crystal & symmetry & case & method & remark & result & expt. \\
\hline
intermetallic Ni2CuAl3 & P-3m1 & - & MACE-MPA-0 (machine-learned potential) & - & second-order elastic constant C44 51.14 GPa; Poisson's ratio νH in the Hill approximation 0.339; longitudinal wave velocity of the polycrystalline aggregate 6.304 km/s; transverse acoustic velocity vT in polycrystalline form 3.114 km/s; Debye temperature ΘD from the average sound velocity 451.0 K & - \\
rubidium potassium sodium phosphide (RbKNaP) & P6_3mc & - & r2SCAN & - & hole effective mass (harmonic mean over directions) 1.108 m₀ & - \\
Zr6WPt & I4/mmm & at 3 GPa & PBEsol & - & theoretical bandgap energy 0.00 eV & - \\
Ta8SiC3 & P-3m1 & - & SevenNet-l3i5 (machine-learned potential) & - & second-order elastic constant C44 82.56 GPa; largest normal-mode wavenumber at the simulation cell's Brillouin-zone center 634.6 cm⁻¹; Poisson's ratio νH in the Hill approximation 0.350; longitudinal wave velocity of the polycrystalline aggregate 4.628 km/s; transverse acoustic velocity vT in polycrystalline form 2.225 km/s; Debye temperature ΘD from the average sound velocity 301.9 K & - \\
tetragonal VLaO4 & I4_1/amd & - & PBEsol & - & GH 34.84 GPa; VRH Young's modulus 95.04 GPa; second-order elastic constant C11 199.1 GPa; second-order elastic constant C12 38.58 GPa; second-order elastic constant C13 78.01 GPa; second-order elastic constant C33 297.0 GPa & - \\
cadmium hafnium tin oxide (Cd2HfSnO6) & R3 & - & r2SCAN & - & largest normal-mode wavenumber at the simulation cell's Brillouin-zone center 748.2 cm⁻¹; CdSnO3–CdHfO3 mixing energy (R3c endmembers as reference) -4.411 meV/atom & - \\
Sc2AgAsSe2 & I-4m2 & - & optB88-vdW & - & hole effective mass (harmonic mean over directions) 0.947 m₀ & - \\
titanium sulfide (Ti2S) & P6_3/mmc & - & HSEsol & - & electronic density of states near the Fermi level (within about 0.2 eV) 0.415 states/eV per atom & - \\
scandium indium gallium nitride (ScIn2Ga2N5) & R3m & - & MACE-MPA-0 (machine-learned potential) & - & compression modulus 119 GPa & - \\
CO2 & C2 & - & r2SCAN & - & static εr 5.5 & CO2 (Pa-3): static permittivity = 2.12 (polycrystal, 96% dense, time-domain reflectometry) \\
GeSn & Pmma & - & PET-OMAD-S (machine-learned potential) & - & V/N 28.6 Å³/atom & - \\
Al6As5Sb & P-4m2 & - & HSE06 & - & theoretical lowest direct bandgap 1.730 eV & - \\
intermetallic Cu2AgAu & P2/m & - & EAM (force field) & without LO-TO splitting & ω_max(Γ) 214 cm⁻¹ & - \\
Zn2SiGeSe6 & R3 & -1.5% uniaxial strain along [0001] & rVV10 & without LO-TO splitting & ω_max(Γ) 320 cm⁻¹ & - \\
YBa2SbO6 & Fm-3m & in the unit cell of Ba2ScSbO6 & r2SCAN & - & lowest zone-center optical phonon frequency (negative if imaginary) -51.54 cm⁻¹ & - \\
TaNiAs & P63/mmc & - & HSE06 & - & second-order elastic constant C33 264.1 GPa; second-order elastic constant C44 100.0 GPa; Poisson's ratio νH in the Hill approximation 0.332; longitudinal wave velocity of the polycrystalline aggregate 5.164 km/s; transverse acoustic velocity vT in polycrystalline form 2.589 km/s; Debye temperature ΘD from the average sound velocity 356.2 K & - \\
zinc tin antimonide (ZnSnSb2) & R3m & - & HSE06 & - & theoretical bandgap energy 0.00 eV & ZnSnSb2 (phase not stated): band gap = 0.4 eV (298 K) \\
Rb2In4IClBr4 & Cmmm & - & r2SCAN & - & average electron effective mass 0.38 m₀ & - \\
strontium thallium oxide (SrTl2O2) & R-3m & - & r2SCAN+D3(BJ) & - & ΔHf -1.68 eV/atom & - \\
intermetallic Fe7Ga & I4/mmm & under biaxial strain of +3% in the (110) plane & PBEsol & - & V/N 11.5 Å³/atom & - \\
In2SeS & Cm & uniaxial strain ∥ [010]: +1% & r2SCAN+D3(BJ) & doubtful: two programs disagree under rev-vdW-DF2 & unit-cell edge length c 4.592 Å; longest Se bond length in the first coordination shell 2.683 Å & - \\
zinc bismuth fluoride (ZnBi2F8) & C2/m & - & evGW0@PBEsol & - & theoretical lowest direct bandgap 7.586 eV & - \\
silver gallium telluride (AgGaTe2) & I-42d & sheared by +3.6% between the [100] and [001] axes & PBEsol & - & theoretical lowest direct bandgap 0.223 eV & unstrained AgGaTe2 (chalcopyrite, I-42d): band gap = 1.32 eV (direct) \\
KIn2ClBr2 & I4/mmm & - & PBEsol & - & ΔHf -1.11 eV/atom & - \\
scandium gallium oxide (ScGaO3) & R-3 & - & HSE06 & - & theoretical bandgap energy 6.20 eV & - \\
intermetallic CaAg3Ga2 & Cmmm & - & PBEsol & without LO-TO splitting & ω_max(Γ) 231 cm⁻¹ & - \\
lithium silver scandium oxide (LiAg2Sc3O6) & C2/m & - & optB88-vdW & doubtful: it includes the strain energy of another functional's geometry & ΔHf -2.73 eV/atom & - \\
ScAl2N3 & I-4m2 & +1% uniaxial strain along [001] & r2SCAN & - & theoretical bandgap energy 2.86 eV & - \\
intermetallic Fe3Cd & Cmmm & - & PBEsol & doubtful: a reported test of magnetic order or of stability may not show what is said of it & V/N 13.2 Å³/atom & - \\
Si3Se4 & Pbam & uniaxial strain ∥ [010]: -1.6% & PBEsol & - & uniaxial tensile stress (negative in compression) -1.855 GPa & - \\
SrMgZn2F8 & Cmmm & +2.4% biaxial strain in the (001) plane & PET-MAD-S 1.6 (machine-learned potential) & - & V/N 13.4 Å³/atom & - \\
Bi3SbO2S4 & Cm & - & GW (G₀W₀@r2SCAN) & - & theoretical lowest direct bandgap 2.219 eV & - \\